| Formula | Symmetry | Case | Functional | Remark | Result | experimental value |
|---|---|---|---|---|---|---|
| GaMoO4 | I4_1md | (110) surface plane, t_film = 9.2 Å | MS-PBEl | - | workfunction 5.08 eV | - |
| RhPd4Zn5 | P4/mmm | (101) surface, 11.9 Å film | HSE06 | - | theoretical energy gap 0.00 eV | - |
| TiMg7H16 | Fm-3m | neutral Mg interstitial, cell size N_atoms = 24 | HSE06 | - | density of electronic states g(E) within roughly 0.4 eV on either side of the Fermi level 0.052 states/eV per atom; net μ_spin per cell 0.137 μB; largest on-site spin moment 0.216 μB | - |
| L10 MnPt | - | Nb-for-Mn substitution, 1/16 substitution | GGA-PBEsol | doubtful: the run may have ended in a false, metastable or unconverged electronic or spin state | lattice parameter a 2.742 Å; unit-cell parameter c 3.726 Å | - |
| double perovskite WNiCa2O6 | - | Pt-for-Ni substitution, 1/4 substitution | GGA-PBEsol | - | substitutional energy 2.50 eV | - |
| CaSn2S3 | I4/mmm | (110) surface, 8.6 Å film | optPBE-vdW | doubtful: it includes the strain energy of another functional's geometry | specific surface energy 0.44 J/m^2 | - |
| Y8C3NS4 | R-3m | neutral Y interstitial, cell size N_atoms = 32 | GGA-PBEsol | - | density of electronic states g(E) within roughly 0.4 eV on either side of the Fermi level 0.232 states/eV per atom | - |
| L21 CuNi2Sb | - | (110) surface plane, t_film = 4.2 Å | PBEsol+DMFT | - | theoretical energy gap 0.00 eV | - |
| In3PAs2 | P-3m1 | neutral vacancy on the P sublattice, cell size N_atoms = 24 | GGA-PBEsol | - | density of electronic states g(E) within roughly 0.4 eV on either side of the Fermi level 0.400 states/eV per atom | - |
| ordered LaIn0.5Ga0.5O3 | P2_1/c | - | HSE06 | - | V/N 12.9 Å³/atom | - |
| A15 IrNb3 | - | - | LDA | - | density of electronic states g(E) within roughly 0.4 eV on either side of the Fermi level 0.778 states/eV per atom | - |
| Ca3PBr3 | Pm-3m | - | PET-OMat-S (machine-learned potential) | - | bulk modulus B0 37 GPa | - |
| Bi2Ni | Pa-3 | Pb-for-Bi substitution, 1/16 substitution | LDA | - | density of electronic states g(E) within roughly 0.4 eV on either side of the Fermi level 0.576 states/eV per atom | - |
| NiNaO2 | Pmmn | (100) surface plane, t_film = 5.6 Å | HSE12 | doubtful: this k-mesh is coarse for a metal | conduction band minimum below the vacuum level 3.07 eV | - |
| Ti2TaNb8 | - | (001) film, about 12 Å thick (on the ordered crystal's own axes), with Zr for the outermost Nb | GGA-PBEsol | - | workfunction 3.34 eV | - |
| GaRbF3 | P1 | neutral Cu interstitial, cell size N_atoms = 30 | HLE16 | - | theoretical energy gap between occupied and unoccupied states 1.229 eV | - |
| Co2AlNb | I-4m2 | - | HSE06 | - | theoretical energy gap 0.00 eV | - |
| V2CGe | R3m | - | HSE06 | doubtful: it includes the strain energy of another functional's geometry | ΔEf -0.56 eV atom⁻¹ | - |
| SnMg2SrSi | I4mm | (100) surface plane, t_film = 9.2 Å | GGA-PBEsol | - | specific surface energy 0.86 J/m^2 | - |
| γ-PbCsI3 | - | - | GGA-PBEsol | - | ΔEf -1.21 eV atom⁻¹ | formation enthalpy = -538.9 kJ/mol, or -1.117 eV/atom (solution calorimetry in DMSO) |
| Al2GaRu3 | Cmmm | neutral vacancy on the Ru sublattice (next to 6 Al and 2 Ga), cell size N_atoms = 24 | r²SCAN | - | average outward relaxation of the first-neighbor shell around the defect 0.015 Å; maximum atomic displacement in the host lattice 0.028 Å | - |
| Al3Zr2 | Fdd2 | - | HSE12s | - | density of electronic states g(E) within roughly 0.4 eV on either side of the Fermi level 0.440 states/eV per atom | - |
| Ti3Pd7 | C2/m | (100) surface, 6.9 Å film | HSE06 | - | workfunction 3.54 eV | - |
| GaO | Immm | Cd-for-Ga substitution, 1/18 substitution | HSE06 | - | theoretical width of the largest electronic gap close to EF 2.614 eV; theoretical energy gap between occupied and unoccupied states 0.000 eV | - |
| InAuCuIrSc4 | P2/m | - | SevenNet-l3i5 (machine-learned potential) | - | ΔEf -0.64 eV atom⁻¹ | - |
| PdTa4 | Fmmm | (010) surface plane, t_film = 6.7 Å | GGA-PBEsol | - | specific surface energy 2.52 J/m^2 | - |
| Mo3W4Nb2 | P-3m1 | (0001) surface plane, t_film = 8.2 Å | r²SCAN | - | workfunction 4.11 eV | - |
| InAuNi4 | F-43m | Sn-for-Au substitution, 1/4 substitution | r²SCAN-L | not the ground state; doubtful | density of electronic states g(E) within roughly 0.4 eV on either side of the Fermi level 1.102 states/eV per atom | - |
| FeCa3N3 | Cmcm | (001) surface plane, t_film = 12.4 Å | vdW-DF-cx | doubtful: it includes the strain energy of another functional's geometry | specific surface energy 1.00 J/m^2 | - |
| Ga2Rh4La3 | C2/m | neutral Rh antisite on the Ga site, 27-atom supercell, elemental reference states | HSE06 | doubtful: it includes the strain energy of another functional's geometry | E_f 0.99 eV | - |
| 2H delafossite CuYO2 | - | Ce-for-Y substitution, 1/8 substitution | GGA-PBEsol | doubtful | substitutional energy 1.04 eV | - |
| HfZrRuCo | F-43m | - | HSE06 | - | net magnetic moment μ 0.28 μ_B/atom | - |